First-principles data

We ran WC on Y2FeAu [P4/mmm] and found that its V/N is 20.5 Å3/atom.
When GeIBr2 [C2/m] (at 2 GPa) is calculated with r2SCAN+D3(BJ), the V/N is 32.7 Å3/atom.
When HfCrCN [P3m1] is calculated with DFT-r2SCAN (remark: not the ground state), the V/N is 10.7 Å3/atom.
We ran DFT-r2SCAN on Rh4NiFe5 [P3m1] and found that its V/N is 12.8 Å3/atom.
In experiments on V3Si (Pm-3n), the volume is 13.15 Å³/atom (diffraction). When A15 V3Si [Pm-3n] is calculated with CHGNet 0.3.0 (machine-learned potential), the V/N is 13.0 Å3/atom.
We ran GFN1-xTB (tight binding) on Ge3SnC6 [R3m] and found that its V/N is 11.4 Å3/atom.
We ran PET-OMat-S (machine-learned potential) on Hf3AlP [Cmcm] and found that its V/N is 19.8 Å3/atom.
We ran PET-OMat-S (machine-learned potential) on KRhF6 [R-3] (+2% biaxial strain in the (10-10) plane) and found that its V/N is 16.3 Å3/atom.
When Co4Pd5PtNi2 [P1] (P1 order with 35% unlike pairs) is calculated with PET-OMat-S (machine-learned potential), the V/N is 13.4 Å3/atom.
We ran DFT-PBEsol on In5GaP4Sb2 [Cm] (+0.8% biaxial strain in the (001) plane) and found that its V/N is 27.5 Å3/atom.
We ran SevenNet-l3i5+D3(BJ) (machine-learned potential) on PICl6 [P-42_1m] (at 8 GPa) and found that its V/N is 21.8 Å3/atom.
When SrMg2Zn2 [I4/mmm] is calculated with DFT-r2SCAN, the V/N is 24.0 Å3/atom.
In experiments on unstrained BaCu4As2 (R-3m), the volume is 18.09 Å³/atom (diffraction). When BaCu4As2 [R-3m] (+1.6% biaxial strain in the (0001) plane) is calculated with DFT-PBEsol, the V/N is 17.8 Å3/atom.
We ran DFT (LDA) on YScN2 [R-3m] and found that its V/N is 12.5 Å3/atom.
We ran rev-vdW-DF2 on Al6Se5S [P3m1] and found that its V/N is 24.5 Å3/atom.
When CaMoO4 (I41/a) at ambient pressure is measured, the volume is 12.98 Å³/atom (diffraction). We ran DFT-PBEsol on scheelite-type CaMoO4 [I41/a] (at 2 GPa) and found that its V/N is 12.5 Å3/atom.
When AlGaS2Te [Cc] is calculated with DFT-PBEsol, the V/N is 25.0 Å3/atom.
We ran DFT-HSE06 on Pd5AuSn3 [P63/mcm] (at 7.5 GPa) and found that its V/N is 16.3 Å3/atom.
When In2Al4P5Sb [P3m1] is calculated with DFT-PBEsol, the V/N is 23.4 Å3/atom.
We ran DFT-PBEsol on BaLa2MgS5 [I4/mcm] (+2% uniaxial strain along [110]) and found that its V/N is 24.2 Å3/atom.
When Zr4TiMg5 [P4/mmm] (-1% biaxial strain in the (001) plane) is calculated with DFT-PBEsol, the V/N is 20.6 Å3/atom.
When C14H8ClNO2 (P212121) at ambient pressure is measured, the volume is 10.99 Å³/atom (294 K, diffraction). When C14H8ClNO2 [P2_12_12_1] (at 4.5 GPa) is calculated with rVV10, the V/N is 8.7 Å3/atom.
We ran DFT-PBEsol on MgCoPt2B [P4/mmm] and found that its V/N is 13.1 Å3/atom.
When Cs2GeCl5Br [I4mm] (-1.5% uniaxial strain along [001]) is calculated with DFT-r2SCAN, the V/N is 31.2 Å3/atom.
We ran BEEF-vdW on Mg2Al2S3Te2 [P-3m1] and found that its V/N is 25.3 Å3/atom.
We ran DFT-PBEsol on Rb2LiCdF6 [Fm-3m] (+0.5% biaxial strain in the (001) plane) and found that its V/N is 14.9 Å3/atom.
When Ti3Pt2NiSi3 [P3m1] (+1% uniaxial strain along [11-20]) is calculated with DFT-r2SCAN, the V/N is 16.1 Å3/atom.
When Cu2GaScS4 [I-4] is calculated with DFT-r2SCAN, the V/N is 19.7 Å3/atom.
We ran DFT-PBEsol on RuPt2Ni2Si5 [P4mm] and found that its V/N is 12.6 Å3/atom.
When CdRhBr6 [R-3] is calculated with vdW-DF-C09, the V/N is 24.9 Å3/atom.
When Hf3Te2 [I4/mmm] (+1.5% uniaxial strain along [100]) is calculated with rVV10, the V/N is 25.5 Å3/atom.
We ran DFT-HSE06 on KBiSSe [Cm] and found that its V/N is 29.0 Å3/atom.